Calculated properties

Pd2ZrY (Amm2, orthorhombic); PET-MAD-S 1.6 (machine-learned potential); Hill-averaged shear modulus G_H: 28.32 GPa; modulus of elasticity (Hill average): 77.76 GPa; ν_VRH: 0.373; longitudinal wave speed c_L in a polycrystal: 4.195 km/s; polycrystalline shear wave velocity: 1.890 km/s; elastic Debye temperature θ_D: 231.6 K
ScLa2Si2 (Immm, orthorhombic); PBEsol; longitudinal wave speed c_L in a polycrystal: 4.888 km/s; polycrystalline shear wave velocity: 2.805 km/s; elastic Debye temperature θ_D: 319.0 K
ZrSnSi2CGe3 (Cm); HSE06; formation energy from the elements: 0.22 eV/atom
W2MoRu (Fm-3m); PBEsol; elastic constant C44: 125.4 GPa; ν_VRH: 0.353; longitudinal wave speed c_L in a polycrystal: 5.351 km/s; polycrystalline shear wave velocity: 2.547 km/s; elastic Debye temperature θ_D: 345.4 K
HgPb3Se2Te2 (R3m, rhombohedral); r2SCAN (remark: without LO-TO splitting); maximum zone-center phonon frequency (no LO-TO splitting): 138 cm-1
Y6C3Se2S (C2/m, monoclinic), at a pressure of 3 GPa; r2SCAN; lowest zone-center optical phonon frequency (negative if imaginary): 129.1 cm-1
Ga5InSb6 (P3m1, trigonal), -3% biaxial strain parallel to (10-10), zero out-of-plane strain; HSE06; calculated smallest valence-to-conduction band gap at the same k-point: 0.268 eV
ordered CaSe0.25Te0.75 (Cmmm, orthorhombic); PBEsol (remark: doubtful); electron effective mass m*: 0.34 mₑ
Cs2ZrCl6 (P-3m1), +1% uniaxial strain along [1-100]; MS1; volume: 33.3 Å3/atom [observed: unstrained Cs2ZrCl6 (Fm-3m): volume 31.31 Å³/atom (diffraction)]
MgHfIrAl (F-43m); r2SCAN; electron effective mass m*: 1.25 mₑ
W2SeSTe2 (P1); rVV10; reciprocal of the direction-averaged inverse hole effective mass: 1.187 mₑ; Hill-averaged shear modulus G_H: 24.98 GPa; modulus of elasticity (Hill average): 62.78 GPa; highest phonon frequency at q = 0 for the cell used in the calculation: 353.0 cm-1; mixing energy relative to WSeTe and WSTe in the Pm structure: 3.017 meV per atom; ν_VRH: 0.257
TaLi7O6 (R3, rhombohedral); r2SCAN; lowest zone-center optical phonon frequency (negative if imaginary): 188.5 cm-1; mean high-frequency relative permittivity: 3.236; static refractive index n(0) averaged over directions: 1.799; birefringence Δn (n_e − n_o): 0.039
Si7C (I-42m), at 10 GPa; GFN1-xTB (tight binding); volume: 17.3 Å3/atom
magnesite (MgCO3) (R-3c, rhombohedral), +1.5% biaxial strain parallel to (0001), zero out-of-plane strain; HSE06@PBE; calculated VBM–CBM gap: 7.20 eV
SnAu (P-6m2, hexagonal), constrained to the AuAl lattice; HSE12s; calculated VBM–CBM gap: 0.00 eV [observed: unstrained SnAu (B8_1, P63/mmc): band gap 0 eV (a metal, no gap)]
PtNb2 (I4/mcm, tetragonal), ε_biax = -0.8% in the (001) plane; LDA; density of states N(E) averaged over approximately E_F ± 0.2 eV: 0.987 states/eV per atom